Compound & Symmetry & System & observed & Method & Volume [Å3/atom] \\
\hline
beryllium oxide & P4₂/mnm & - & volume 6.97 Å³/atom (diffraction) & PBEsol & 7.2 \\
Zr2NbN3 & Cmcm & - & - & PET-OMat-S (machine-learned potential) & 11.8 \\
HfZrTi2O8 & I-4 & - & - & SevenNet-0 (machine-learned potential) & 10.9 \\
Sc₂AgSn & F-43m & - & - & MACE-MPA-0 (machine-learned potential) & 22.0 \\
rocksalt hafnium nitride & Fm-3m & - & volume 11.53 Å³/atom (diffraction) & PBEsol & 11.3 \\
CaCu₅ & P6/mmm & - & - & PET-OMAD-S (machine-learned potential) & 14.5 \\
Hg₄SSe₂Te & P3m1 & - & - & PET-MAD-S 1.6 (machine-learned potential) & 30.2 \\
PtCoNiSi₆ & P3m1 & at 4.5 GPa & - & SevenNet-0 (machine-learned potential) & 13.7 \\